rVV10 predicts that trigonal W4S5Se3 [P3m1, trigonal] (1 GPa) has a cell volume per atom of 19.2 A^3/atom.

PBEsol gives tetragonal In5As4Sb [I-4m2, tetragonal] (uniaxially strained by +0.8% along [001]) a cell volume per atom of 29.5 A^3/atom.

LDA gives hexagonal RbICl2 [P63/mmc, hexagonal] a cell volume per atom of 41.8 A^3/atom.

LDA gives orthorhombic CSe2 [Cmce, orthorhombic] (3 GPa) a cell volume per atom of 20.6 A^3/atom.

BEEF-vdW predicts that trigonal InGeS3 [P-31m, trigonal] has a cell volume per atom of 24.8 A^3/atom.

r2SCAN+D3(BJ)-ATM predicts that tetragonal TiPd2Cd [P4/mmm, tetragonal] has a cell volume per atom of 16.3 A^3/atom.

r2SCAN+D4 predicts that H3SBr [R3m] (+1.5% uniaxial strain along [1-100]) has a cell volume per atom of 15.1 A^3/atom.

In the lab, Ag2ZnSiO4 (Pc) shows a volume of 12.98 Å³/atom (diffraction). MACE-MPA-0 (machine-learned potential) predicts that tetragonal Ag2ZnSiO4 [I-42m, tetragonal] has a cell volume per atom of 13.5 A^3/atom.

Experimentally, CuAlO2 (R-3m) has a volume of 10.04 Å³/atom (diffraction). rigid-ion Morse (force field) gives delafossite CuAlO2 [R-3m, rhombohedral] a cell volume per atom of 9.8 A^3/atom.

PBEsol gives RbCu4P3 [R-3m] a cell volume per atom of 17.4 A^3/atom.

HSE06 predicts that monoclinic Y2Se3 [C2/m, monoclinic] (+1.5% isotropic strain within the (001) plane) has a cell volume per atom of 29.4 A^3/atom.

HSE06 gives PdAuIn2 [P4/mmm] a cell volume per atom of 18.7 A^3/atom.